Computed values

[r²SCAN+rVV10] Si3S4 (C2): volume = 22 Å³/atom
[DFT-r2SCAN] cubic perovskite BaRuO3 (Pm-3m): volume = 13 Å³/atom; vs expt.: BaRuO3 (R-3m): volume = 13.78 Å³/atom (diffraction)
[HSE06+D3] cobalt iridium sulfide (CoIr2S5) (C2/c): volume = 16 Å³/atom
[DFT-r2SCAN] HfZr2Ta2Al2Si (Cmcm): volume = 19 Å³/atom
[r²SCAN+rVV10] Bi2SbTe5 (P-3m1): volume = 34 Å³/atom
[r²SCAN+rVV10] PtGa2SiS6 (C2/c): volume = 22 Å³/atom
[DFT-r2SCAN] cesium silver bromide (CsAgBr2) (Cmcm): volume = 34 Å³/atom; vs expt.: volume = 33.86 Å³/atom (diffraction)
[DFT-r2SCAN] LaNi3Tc4O12 (Im-3): volume = 11 Å³/atom
[DFT-r2SCAN] La4Co5Ir (C2/m): volume = 20 Å³/atom
[DFT-r2SCAN] Sr3O2(SO4) (P21/m): volume = 15 Å³/atom
[DFT-r2SCAN] MoCr3H4 (P63/mmc): volume = 8 Å³/atom
[r²SCAN+rVV10] iridium selenide (IrSe2) (Pnma), no spin: volume = 20 Å³/atom; vs expt.: IrSe2 (Pnma): volume = 19.35 Å³/atom (diffraction)
[DFT-r2SCAN] MgHf3Mo (P3): volume = 21 Å³/atom
[r²SCAN+rVV10] AlPO4-34: volume = 23 Å³/atom; vs expt.: AlPO4 (P3221): volume = 12.88 Å³/atom (298 K, diffraction)
[DFT-r2SCAN] lanthanum palladium oxide (La2Pd2O7) (Fd-3m): volume = 13 Å³/atom
[DFT-r2SCAN] barium lanthanum oxide (BaLaO2) (R-3m): volume = 22 Å³/atom
[r²SCAN+U] cesium iron oxide (Cs2FeO4) (Pnma): volume = 21 Å³/atom
[r²SCAN+rVV10] niobium cobalt arsenide (Nb2Co3As6) (C2/m): volume = 15 Å³/atom
[DFT-r2SCAN] barium yttrium titanium oxide (BaY2TiO6) (P42/n): volume = 14 Å³/atom
[OFR2] VMn3 intermetallic (Immm): volume = 11 Å³/atom
[DFT-r2SCAN] barium zinc titanium nitride (BaZnTi2N4) (R3): volume = 17 Å³/atom
[r²SCAN+rVV10] Sc(H2PO4)3 (R3c): volume = 12 Å³/atom
[r²SCAN+rVV10] BiCu2InTe4 (C2/m): volume = 30 Å³/atom
[DFT-r2SCAN] calcium yttrium oxide (Ca2Y2O5) (I4/mmm): volume = 18 Å³/atom
[DFT-PBEsol] η-Mo3Mn3C: volume = 12 Å³/atom
[DFT-r2SCAN] tantalum cobalt germanide (TaCo4Ge4) (P21/m): volume = 13 Å³/atom
[r²SCAN+rVV10] Sb4As2Te3 (P-6m2): volume = 32 Å³/atom
[DFT-r2SCAN] SrPrFe2O5F (Imm2): volume = 12 Å³/atom
[DFT-r2SCAN] Ca3LaMnBi5 intermetallic (Amm2): volume = 32 Å³/atom
[DFT-HSE06] SrLa2MnAl2O9 (P4/nmm): volume = 11 Å³/atom
[r²SCAN+rVV10] cesium bismuth vanadium oxide (CsBi2VO6) (Pca21): volume = 19 Å³/atom
[r²SCAN+rVV10] SbSe2 (C2/m): volume = 29 Å³/atom